1. tetragonal Ta5WRu4 (space group P4/mmm), (110) surface plane, 9.0 Å film: HSE06 hybrid DFT electron work function 4.69 eV
2. tetragonal Ir5Rh4Co (space group P4/mmm), (101) surface plane, 10.6 Å film: r2SCAN meta-GGA average DOS within approximately ±0.2 eV of the Fermi level 1.163 states/eV per atom, DOS spin polarization near E_F 0.32 %, maximum local spin moment 2.088 Bohr magnetons
3. orthorhombic Li2SrAsH (space group Cmcm): DFT (PBEsol) polycrystalline transverse sound velocity 2.947 km s⁻¹, elastic Debye temperature θ_D 378.4 K
4. tetragonal W3RuIr2 (space group P4/mmm), (101) surface plane, 5.4 Å film: HSE06 hybrid DFT electron work function 4.62 eV
5. tetragonal TiNb7 (space group I4/mmm), (100) surface plane, 11.5 Å film: r2SCAN meta-GGA average DOS within approximately ±0.2 eV of the Fermi level 1.451 states/eV per atom
6. tetragonal YIr2GaSi (space group P4/nmm), (100) surface plane, 8.1 Å film: r2SCAN meta-GGA avg. NN distance r_NN 2.511 Å, slab thickness d between the centres of the outermost atoms 6.354 Å, minimum distance between any two atoms 2.329 Å
7. cubic LaPtCu4 (space group F-43m), neutral Pt vacancy (V(Pt)), 24-atom cell: HISS average DOS within approximately ±0.4 eV of the Fermi level 0.378 states/eV per atom
8. rhombohedral neptunyl(VI) fluoride (space group R-3m): rVV10 volume per atom 15.4 Å³/atom
9. tetragonal BaZrN2 (space group P4/nmm), (100) surface plane, 4.1 Å film: HSE06 hybrid DFT theoretical VBM–CBM gap 2.01 eV [measured: bulk BaZrN2 (P4/nmm): band gap = 1.97 eV (polycrystal, optical absorption edge)]
10. Hf3Co2Ga4 (space group P3), neutral Ga vacancy (9-fold site), 27-atom cell: DFT (PBEsol) average DOS within approximately ±0.4 eV of the Fermi level 0.560 states/eV per atom
11. tetragonal LaYSbO2 (space group I4mm), (100) surface plane, 9.8 Å film: HSE06 hybrid DFT (remark: doubtful) electron work function 2.68 eV
12. Zn8S7Se (space group P-4m2), In substituting for Zn (site 3 of 4), 6.25% In: HSE06 hybrid DFT theoretical HOMO-LUMO gap 0.000 eV
13. Ba2Ti13O22 (space group Cmce), F substituting for O (site 5 of 7), 1 in 44: SevenNet-l3i5 (machine-learned potential) substitution energy E_sub 0.43 eV
14. monoclinic ordered Sn0.4Ge0.6Te (space group Cm), neutral Te self-interstitial (Te(i)), 40-atom cell, from the pure elements: PET-OMat-S (machine-learned potential) defect formation enthalpy ΔH_f 1.95 eV
15. tetragonal Au2AgZn (space group P4/mmm): HSE06 hybrid DFT average DOS within approximately ±0.2 eV of the Fermi level 0.229 states/eV per atom, mean Fermi velocity ⟨v_F⟩ 13.31 10⁵ m/s
16. Cd6TeS4Se (space group Cm): PET-OMat-S (machine-learned potential) B_0 48 GPa
17. tetragonal BaPt2Cd4 (space group P42/mnm), Zn substituting for Cd (Zn(Cd)), 1 in 16: DFT-LDA average DOS within approximately ±0.4 eV of the Fermi level 0.365 states/eV per atom
18. tetragonal Y2SbTe (space group P4/mmm), Bi substituting for Sb (Bi(Sb)), 1 in 8: DFT-LDA (remark: doubtful) average DOS within approximately ±0.4 eV of the Fermi level 0.345 states/eV per atom
19. 1T-platinum(IV) sulfide: r2SCAN+D3(BJ) Voigt–Reuss–Hill shear modulus 36.49 GPa, E_Hill 88.34 GPa, elastic constant C11 215.0 GPa, elastic constant C12 63.83 GPa, elastic constant C13 27.13 GPa, elastic constant C33 24.94 GPa
20. orthorhombic CsMgZn3As3 (space group Pmm2): mBJ reciprocal of the direction-averaged inverse hole effective mass 0.393 mₑ
21. Ni2GeSi (space group Pmc21), (010) surface, 11.3 Å film: r2SCAN meta-GGA γ_surf 2.17 J/m2
22. Zr3S2Se3Te, nanosheet: vdW-DF3-opt2 ionization potential 5.40 eV
23. tetragonal ordered InP0.2As0.8 (space group I4/mmm), (001) surface plane, 14.0 Å film: DFT (PBEsol) γ_surf 0.43 J/m2
24. chalcopyrite silver indium diselenide (space group I-42d), Ta substituting for Ag (Ta(Ag)), 1 in 8: DFT (PBEsol) (remark: doubtful: the moment doesn't fit the electron count, so bands are partly filled on this k-mesh) total spin moment per cell 0.777 Bohr magnetons, maximum local spin moment 0.358 Bohr magnetons
25. SrGeO3 (space group Pm-3m), Ta substituting for Sr, 1 in 8: DFT (PBEsol) average DOS within approximately ±0.4 eV of the Fermi level 0.056 states/eV per atom
26. monoclinic Pt3Ni5 (space group C2/m), Fe substituting for Ni (Fe(Ni)) (next to 9 Ni and 3 Pt), 1 in 15: r2SCAN+rVV10 (remark: doubtful: it includes the strain energy of another functional's geometry) substitution energy E_sub -0.50 eV
27. rhombohedral Pd3NiS8 (space group R-3m): rev-vdW-DF2 volume per atom 18.8 Å³/atom
28. B2 PdIn: HSE06 hybrid DFT average DOS within approximately ±0.4 eV of the Fermi level 0.264 states/eV per atom
29. MnNi3TeSe3 (space group R3m): MS1 (remark: doubtful: it includes the strain energy of another functional's geometry) ΔH_f -0.22 eV/atom
30. TiSnS3Se, nanosheet: r2SCAN+rVV10 (remark: doubtful) ionization potential 6.31 eV
31. monoclinic Ba2CaB2S6 (space group C2/m): HSE06 hybrid DFT theoretical VBM–CBM gap 3.17 eV
32. ThPt2B2C (space group I4/mmm): r2SCAN meta-GGA volume per atom 13.3 Å³/atom